Calculated properties

| Formula | Symmetry | Case | Theory | Theoretical largest energy gap near the Fermi level [eV] | Theoretical electronic gap between occupied and empty levels [eV] | expt. |
|---|---|---|---|---|---|---|
| SrCaGa4O8 | Imm2 | neutral Sr interstitial, 28-atom cell | HSE06 | 3.912 | 3.912 | - |
| SnSSe | C2 | - | HSE06 | 2.379 | 2.379 | SnSSe (alloy, P-3m1): band gap = 1.59 eV (nanostructure, diffuse reflectance) |
| Sr2Mn2OSe2F2 | I4/mmm | As_Se defect, 1 out of 8 | HSE06 | 2.201 | 0.000 | - |
| tetragonal perovskite barium titanate | - | W_Ti defect, 1 out of 8 | HSE06 | 2.904 | 0.000 | undoped BaTiO3 (tetragonal, P4mm): band gap = 3.26 eV (298 K) |
| ordered Cd0.8Zn0.2Se0.8Te0.2 | Cm | - | HSE06 | 1.329 | 1.329 | - |
| CdSn5Se6 | C2/m | neutral V_Se defect (site 1 of 2), 36-atom supercell | HSE06 | 0.407 | 0.407 | - |
| ordered In0.25Ga0.75P0.75As0.25 | Amm2 | Ge_Ga defect (next to 1 As and 3 P), 1 out of 12 | r²SCAN | 0.909 | 0.000 | - |
| 2H-ScCuO2 | P63/mmc | - | DD-PBE0 | 3.728 | 3.728 | ScCuO2 (phase not stated): band gap = 3.5 eV |